Calculated properties

We ran r²SCAN on AgPt (P4/nmm) (using the RuPt cell parameters) and found that its mean distance to the nearest neighbour is 2.715 Å and its mean distance from the Ag site to its 12 nearest neighbours is 2.738 Å.
When Au2SnSb (R-3m) (+1.5% (11-20) biaxial strain) is calculated with r²SCAN, the volume is 23 Å³/atom.
When Cs5CuO2Te (P4/mmm) (1 GPa) is calculated with r²SCAN, the volume is 36 Å³/atom.
When NaCl-type gallium monophosphide is calculated with PET-OMat-S (machine-learned potential), the volume is 17 Å³/atom. When GaP (F-43m) is measured, the volume is 20.24 Å³/atom (diffraction).
When Sc3C2 (P-3m1) is calculated with r²SCAN (remark: without LO-TO splitting), the highest zone-center phonon frequency is 614 cm-1.
When BaSnTe (P-6m2) is calculated with N12, the formation energy is -0.7 eV/atom.
We ran HSE on MgCdSi2Sb2As2 (C2) and found that its theoretical band gap is 1.2 eV.
When TiNbPt6 (P4/mmm) is calculated with HSE, the volume is 15 Å³/atom.
We ran rVV10 on Sr3Bi2O4Te2 (R-3m) and found that its formation energy is -1.8 eV/atom.
When TiTaWGa (F-43m) (using the TiTaWAl cell parameters) is calculated with LDA (remark: doubtful: the average over energy may be far from the value at the Fermi level itself, and can even change the other way), the density of states within about 0.2 eV of the Fermi level is 0.391 states/eV per atom.
We ran r²SCAN on Ta7Pt (I4/mmm) (remark: without LO-TO splitting) and found that its highest zone-center phonon frequency is 190 cm-1.
When B2 RuAl (Pm-3m) is calculated with LDA, the density of states within about 0.2 eV of the Fermi level is 0.758 states/eV per atom, the mean Fermi velocity is 5.804 10⁵ m/s, the Drude plasma energy (mean over directions) is 8.006 eV and the resistivity times mean free path, ρλ (mean over directions) is 5.460 10⁻¹⁶ Ω m².